Calculated properties

DD-RSH-CAM predicts that CsKSe (space group F-43m, #216) has a theoretical bandgap of 3.73 eV.
hybrid DFT (HSE06) gives vacancy-ordered double perovskite cesium hexachloroplumbate(IV) a theoretical E_g^dir of 2.847 eV.
hybrid DFT (HSE06) predicts that PtAl7 (space group P2/m, #10) has a mean density of states in a window of roughly ±0.2 eV centred on E_F of 0.261 states/eV per atom.
DFT-PBEsol predicts that MgCd2S3 (space group I-4m2, #119) has an average volume per atom of 24.0 Å³/atom.
hybrid DFT (HSE06) gives Ga3AlPN3 (space group Pm, #6) (+1.6% strain applied along the [100] axis) a theoretical bandgap of 0.64 eV.
DFT (r2SCAN) predicts that NiAs-type IrSn (space group P63/mmc, #194) (at 3 gigapascals) has an average volume per atom of 19.1 Å³/atom. Measurements on IrSn (P63/mmc) at ambient pressure find a volume of 19.05 Å³/atom (diffraction).
hybrid DFT (HSE06) gives ordered Ge0.25Si0.75 (space group P2/m, #10) a theoretical E_g^dir of 0.936 eV.
PET-OMAD-S (machine-learned potential) predicts that Ca3Mg2Cu2As4 (space group P-3m1, #164) (remark: without LO-TO splitting) has a highest phonon wavenumber at q = 0 (without LO–TO splitting) of 300 cm-1.